Calculated properties

- B2NP in P-4m2, No. 115: r2SCAN+D3(BJ) computed minimum direct energy gap 1.548 eV
- w-boron nitride in P6_3mc, No. 186, +0.5% (11-20) biaxial strain: r2SCAN+D3(BJ) computed minimum direct energy gap 8.944 eV; vs expt.: BN (hexagonal (h-BN), P63/mmc): smallest direct gap 6.4 eV (film, 300 K, photocurrent spectroscopy)
- wurtzite beryllium telluride in P6_3mc, No. 186: DD-RSH-CAM computed minimum direct energy gap 3.684 eV; vs expt.: BeTe (zinc blende, F-43m): smallest direct gap 4.1 eV (300 K, optical reflection)
- lutetium tantalate in I4_1/a, No. 88, at the lattice parameters of LuVO4: HSE06 computed minimum direct energy gap 6.274 eV
- Li3N in Pm-3m, -1.5% uniaxial strain along [001]: r2SCAN0 computed minimum direct energy gap 3.540 eV
- MgTe in R3m, -0.5% biaxial strain in the (0001) plane: r2SCAN0 (remark: doubtful: the k-mesh, or the interpolation on it, may be too coarse) computed minimum direct energy gap 4.321 eV; vs expt.: unstrained MgTe (F-43m): band gap 3.5 eV (quoted in the Experimental column of Table 1)
- lithium gold hydride LiAuH2 in R-3m, No. 166: HSE06 computed minimum direct energy gap 1.113 eV
- barium palladium oxide BaPdO3 in P6_3mc, No. 186, uniaxial strain ∥ [11-20]: +2.4%: GW (G₀W₀@HSE06) computed minimum direct energy gap 4.139 eV
- potassium lithium fluoride KLi2F3 in Immm, No. 71, +1.6% (010) biaxial strain: HISS computed minimum direct energy gap 10.54 eV, E(ε) − E(0) 1.449 meV/atom, mean in-plane normal stress in the tension-positive convention 1.220 GPa
- Sc2CF2 in P-3m1, No. 164: r2SCAN computed minimum direct energy gap 1.707 eV
- CdSbSe3 in R-3, No. 148: DD-r2SCANH computed minimum direct energy gap 1.605 eV
- BiLi4RbCsSb in Pmm2, No. 25: MS2 computed minimum direct energy gap 0.727 eV
- beryllium strontium arsenide Be2SrAs2 in P-3m1, No. 164: HSE12 computed minimum direct energy gap 1.922 eV, harmonic average of the effective mass of holes over crystal directions 0.232 m0
- CdHOBr in P6_3mc, No. 186, +1.5% (0001) biaxial strain: vdW-DF2 computed minimum direct energy gap 1.198 eV
- MgTeO4 in I-4, No. 82: PBEsol computed minimum direct energy gap 3.049 eV
- chalcopyrite zinc tin phosphide: SCAN+rVV10 computed minimum direct energy gap 1.140 eV; vs expt.: band gap 1.62 eV